Simulation summary

CrSiS3 (R-3), temperature: 300, mass of: Cr, mass: 27.0 / Boltzmann equation in r2SCAN+rVV10, with Cr's mass set to 27 (remark: without scattering by spins) / lattice thermal conductivity along b at 300 K by the Boltzmann equation in r2SCAN, with one element's mass changed: 47.80 W/(m K) / lattice thermal conductivity along c at 300 K by the Boltzmann equation in r2SCAN, with one element's mass changed: 3.06 W/(m K)
ZnBeO2 (I-42d), temperature: 300, grain: 20, mass of: Zn, mass: 24.3 / Boltzmann equation in r2SCAN, with Zn's mass set to 24.3 / share of the lattice thermal conductivity that is tunnelling between modes at 300 K by the Boltzmann equation in r2SCAN, with one element's mass changed: 0.86 % / share of the heat-carrying phonons' scattering that is by four-phonon collisions at 300 K by the Boltzmann equation in r2SCAN, with one element's mass changed: 4.1 % / free path beyond which half of the heat is carried at 300 K by the Boltzmann equation in r2SCAN, with one element's mass changed: 93.7 nm / lattice thermal conductivity along a at 300 K by the Boltzmann equation in r2SCAN, with one element's mass changed: 43.42 W/(m K) / lattice thermal conductivity along b at 300 K by the Boltzmann equation in r2SCAN, with one element's mass changed: 43.42 W/(m K) / lattice thermal conductivity along c at 300 K by the Boltzmann equation in r2SCAN, with one element's mass changed: 38.77 W/(m K)
Ta3V2WC (Fd-3m) / r2SCAN, Reuss's bound at 300 K / Reuss bulk modulus at 300 K by r2SCAN: 242.6 GPa
tolovkite (IrSbS) (P213) / r2SCAN+rVV10 / energy of formation: -0.60 eV per atom
In3S4 (Cmmm) / r2SCAN / volume: 22.7 Å³ per atom [experimental value: In3S4 (Fd-3m): volume = 22.02 Å³/atom (diffraction)]
GePoO4 (I41/a), temperature: 900, bands: hse06, carriers: electrons, doping: 19 / AMSET without the carriers' screening of phonons (r2SCAN's bands fitted to HSE06's, with spin-orbit coupling) / mobility of electrons at 900 K by AMSET: 1 cm²/(V s) / mobility of electrons at 900 K by AMSET along the second-best axis: 1 cm²/(V s) / share of polar phonons in the pure crystal's scattering of electrons at 900 K: 89 % / rate at which polar phonons scatter electrons in the pure crystal at 900 K: 703.5 per ps / mobility with 10¹⁹ electrons per cm³ at 900 K by AMSET: 1 cm²/(V s) / conductivity with 10¹⁹ electrons per cm³ at 900 K by AMSET: 2 S/cm
HfN (hafnium nitride) (P63/mmc) / r2SCAN / shear modulus: 190 GPa / Young's modulus: 464 GPa [experimental value: HfN (Fm-3m): Young's modulus = 420 GPa (ceramic, 298 K, 5% porosity); HfN (rock salt, Fm-3m): shear modulus = 174 GPa]
Ca6AgIn2 (P42/mnm) / isotropic Eliashberg theory in r2SCAN / superconducting temperature by isotropic Eliashberg theory in r2SCAN, with any correction for spin-orbit coupling: 0.0 K
AgGeTaO5 (C2/c) / r2SCAN / volume: 13.2 Å³ per atom
WRe6Ir (P-6m2) / r2SCAN / net moment: 0.00 μB per atom
PbZrS3 (101) (Pnma) / r2SCAN+rVV10 / surface energy: 0.65 J/m²
Zn3Ru8Te19 (Cmc21) / r2SCAN+rVV10 / volume: 23.6 Å³ per atom
AlGe8Sb (R3m) / r2SCAN+rVV10 / density: 5.06 g/cm³ / energy above competing phases: 50 meV/atom / cohesive energy: 3.90 eV/atom
Ca2V2O7 (calcium pyrovanadate) (P-1) / r2SCAN / volume: 13.1 Å³ per atom
W5IrC4 (P-6m2) / r2SCAN / density: 16.94 g/cm³ / energy above competing phases: 29 meV/atom / cohesive energy: 7.91 eV/atom / states at Fermi level: 0.19 per eV per atom
C20H56Br (Pm) / r2SCAN+rVV10 / net moment: 0.00 μB per atom
Ba3Ag8 (P-6m2) / r2SCAN / density: 6.88 g/cm³ / energy above competing phases: 23 meV/atom / cohesive energy: 2.86 eV/atom / states at Fermi level: 0.43 per eV per atom
KTlS (102) (Pnma) / PBEsol / surface energy: 0.23 J/m²
double perovskite Sr2MgTeO6 (I4/m) / r2SCAN / volume: 12.4 Å³ per atom
Zr7TaN8 (P63/mmc) / r2SCAN / net moment: 0.00 μB per atom
Ta2Ni3Si (P63/mmc) / r2SCAN / bulk modulus: 240 GPa
Tb4MgAs4Te (I-4) / r2SCAN / bulk modulus: 74 GPa
BaPbF6 (barium hexafluoroplumbate) (R-3), (10-10)-oriented surface / r2SCAN / surface energy: 0.34 J/m²
CrNbO4 (chromium niobate) (P-421m) / r2SCAN+U / bulk modulus: 226 GPa [experimental value: CrNbO4 (alloy, P42/mnm): bulk modulus = 180 GPa]